Simulation summary

## hexagonal CdSnSe$_2$ [#187]
r2SCAN+rVV10 results
volume: 33.9 Å³ per atom

## orthorhombic ordered In$_{0.125}$Al$_{0.875}$N [#65]
PBEsol results
remark: doubtful
hole mass (harmonic mean over directions): 0.733 m_e

## orthorhombic NbRu$_2$IrO$_8$ [#35], +1% uniaxial strain along [001]
SevenNet-l3i5 (machine-learned potential) results
volume: 11.2 Å³ per atom

## orthorhombic Nb$_2$WVO$_8$ [#35]
PBEsol results
remark: not the ground state
formation energy: -2.43 eV per atom

## rhombohedral lithium hexafluorobismuthate [#148]
WC results
volume: 14.5 Å³ per atom
experiment: volume = 13.55 Å³/atom (diffraction)

## 1T-TiSe2 [P-3m1], -2.4% biaxial strain in the (0001) plane
r2SCAN+rVV10 results
volume: 21.4 Å³ per atom
experiment: unstrained TiSe2 (P-3m1): volume = 21.80 Å³/atom (diffraction)

## rhombohedral ordered Ge$_{0.5}$Si$_{0.5}$N [#160]
PBE+D3(BJ) results
lattice constant a: 2.945 Å
lattice constant c: 21.02 Å
density: 4.062 g/cm³
mean distance to the nearest neighbour: 1.820 Å
shortest distance from Ge to its first shell of neighbours: 2.011 Å
longest distance from Ge to its first shell of neighbours: 2.011 Å

## monoclinic Ge$_2$Sc$_2$S$_2$Te$_3$ [#8], at 3 GPa
WC results
calculated band gap: 0.34 eV

## pyrochlore La2Ti2O7 [Fd-3m], +2% biaxial strain in the (001) plane, other dimensions held
PBEsol results
mean distance to the nearest neighbour: 2.078 Å
shortest distance from Ti to its first shell of neighbours: 2.000 Å
longest distance from Ti to its first shell of neighbours: 2.017 Å

## monoclinic LaYTa$_2$O$_8$ [#3]
vdW-DF-cx results
hole mass (harmonic mean over directions): 2.286 m_e

## tetragonal NiAgCu [#107], at 3 GPa
PET-OMAD-S (machine-learned potential) results
volume: 12.5 Å³ per atom

## orthorhombic Th$_2$ZnN$_3$ [#71]
MACE-MPA-0 (machine-learned potential) results
formation energy: -1.22 eV per atom

## trigonal InGaPSb [#156]
PBE+SOC results
density of states within about 0.2 eV of the Fermi level: 0.135 states/eV per atom

## rhombohedral ordered InTe$_{0.5}$Se$_{0.5}$ [#160]
mBJ results
electron effective mass: 0.12 electron masses

## orthorhombic bismuth selenide [#62], -3% biaxial strain in the (010) plane
PBE+D3(BJ) results
volume: 26.4 Å³ per atom
experiment: unstrained Bi2Se3 (Pnma): volume = 28.11 Å³/atom (diffraction)

## orthorhombic Fe$_2$PtPd [#65]
SevenNet-0 (machine-learned potential) results
shear modulus (Hill average): 59.67 GPa
Young's modulus (Hill average): 155.1 GPa
Poisson's ratio (Hill average): 0.300
longitudinal speed of sound in a polycrystal: 4.102 km/s
transverse speed of sound in a polycrystal: 2.193 km/s
elastic Debye temperature: 303.8 K

## rutile TiO2 [P42/mnm], +1.5% biaxial strain in the (100) plane
WC results
calculated band gap: 1.79 eV
experiment: unstrained TiO2 (P42/mnm): band gap = 2.98 eV (powder, diffuse reflectance)

## ZnNiO2 [R-3m]
PBEsol results
formation energy: -0.99 eV per atom

## rhombohedral ordered Ga$_{0.5}$Al$_{0.5}$N [#160]
PBEsol results
remark: without LO-TO splitting
highest zone-center phonon: 707 cm⁻¹

## L10 AgAu [#123]
r2SCAN+D4 results
density of states within about 0.2 eV of the Fermi level: 0.278 states/eV per atom
mean Fermi velocity: 12.81 10⁵ m/s

## tetragonal CdFeO$_2$ [#123]
PBEsol results
formation energy: -0.80 eV per atom

## MgLa2TiO6 [P21/c]
PBE results
calculated smallest direct gap: 3.301 eV

## K2NiF4-type distrontium ruthenate, -1.5% biaxial strain in the (001) plane
PBEsol results
volume: 13.1 Å³ per atom
experiment: unstrained Sr2RuO4 (I4/mmm): volume = 13.75 Å³/atom (diffraction)

## trigonal CdIn$_2$SnO$_6$ [#164]
r2SCAN+rVV10 results
calculated band gap: 0.00 eV